Computed values

wurtzite MgSe | GW (G0W0 from PBEsol) | computed direct band gap 3.991 eV [measured: MgSe (zinc blende, F-43m): band gap 4.05 eV (300 K)]
antifluorite Rb₂Se in Fm-3m, cubic, at 2 GPa | GW (G0W0 from PBEsol) | computed direct band gap 4.057 eV
cubic RuSe₂ | HSE06 hybrid DFT | computed direct band gap 1.218 eV
rhombohedral N2 Si1 Zn1 in R3m, rhombohedral, +1.5% biaxial strain in the (0001) plane | GW (G0W0 from PBE) | computed direct band gap 1.750 eV
rock-salt MgS in Fm-3m, cubic | revTPSS | computed direct band gap 3.998 eV
tetragonal As2 B1 Ga1 in P-4m2, tetragonal, +1% biaxial strain in the (001) plane | DFT-LDA | computed direct band gap 0.600 eV
alpha-rhombohedral B, -1% biaxial strain in the (0001) plane | DFT (PBEsol) | computed direct band gap 1.469 eV [measured: B (amorphous): smallest direct gap 2.08 eV (298 K, onset of direct absorption, tentative assignment, 0.37 um film, optical absorption)]
trigonal Al1 B2 N2 P1 in P3m1, trigonal | PBE0 | computed direct band gap 3.158 eV
delafossite CuGaO2 in R-3m | DFT-LDA | computed direct band gap 1.781 eV [measured: CuGaO2 (Pna21): band gap 1.47 eV (powder, diffuse reflectance absorption edge)]
hexagonal Si1 Sn1 in P-6m2, hexagonal | GW (G0W0 from PBE) | computed direct band gap 0.527 eV
β-SrCN2 in R-3m, +1.6% biaxial strain in the (0001) plane, other dimensions held | HSE06@PBE | computed direct band gap 5.283 eV
rhombohedral In1 N2 Sc1 in R3m, rhombohedral | GW (G0W0 from PBE) | computed direct band gap 2.049 eV
cubic Ge1 Pt1 Zr1 in F-43m, cubic, -2% biaxial strain in the (111) plane | GW (G0W0 from PBE) | computed direct band gap 2.301 eV
B1 SrSe, -3.6% biaxial strain in the (001) plane, other dimensions held | DFT (PBE) | computed direct band gap 2.503 eV [measured: unstrained SrSe (NaCl type, Fm-3m): smallest direct gap 4.47 eV (single crystal, 2 K, direct gap at X point)]
otavite (CdCO₃), +0.75% uniaxial strain along [0001] | HSE06 hybrid DFT | computed direct band gap 5.634 eV
cubic BN, -1.5% biaxial strain in the (001) plane | GW (G0W0 from PBE) | computed direct band gap 11.06 eV [measured: BN (hexagonal (layered), P63/mmc): smallest direct gap 6.42 eV (film, 300 K, photocurrent excitation spectroscopy)]